First-principles data

[SevenNet-0 (machine-learned potential)] IrNi2Si6 (space group P-3m1, no. 164): Voigt–Reuss–Hill shear modulus = 8.70 GPa, Young's modulus E in the Hill approximation = 25.64 GPa, C11 = 166.8 GPa, C12 = 159.6 GPa, C13 = 147.5 GPa, C33 = 223.9 GPa
[r²SCAN] ordered W0.25Mo0.75S2, nanosheet, +1.5% uniaxial strain along a shortest lattice vector: calculated electronic band gap = 1.6 eV
[PET-OMAD-S (machine-learned potential)] Al2NP (space group Cm, no. 8): bulk modulus K = 111 GPa
[r²SCAN] Cd5ZnS3Se3 (space group P3m1), +0.5% biaxial strain in the (0001) plane: V/N = 26 A^3/atom
[MACE-MPA-0 (machine-learned potential)] Ge3SSe2 (space group P-3m1, no. 164) (remark: without LO-TO splitting): highest optical phonon frequency at Γ = 217 1/cm
[rSCAN] Sn3MoS2Se6 (space group P3m1, no. 156) (remark: doubtful: it includes the strain energy of another functional's geometry): E_f = -0.2 eV/atom
[GGA-PBE] bronze-phase titanium dioxide, +1.6% biaxial strain in the (001) plane: V/N = 12 A^3/atom; vs measured: unstrained TiO2 (P42/mnm): volume = 10.38 Å³/atom (diffraction)
[revPBE] In4AlN3P2 (space group R3m, no. 160): calculated electronic band gap = 0.0 eV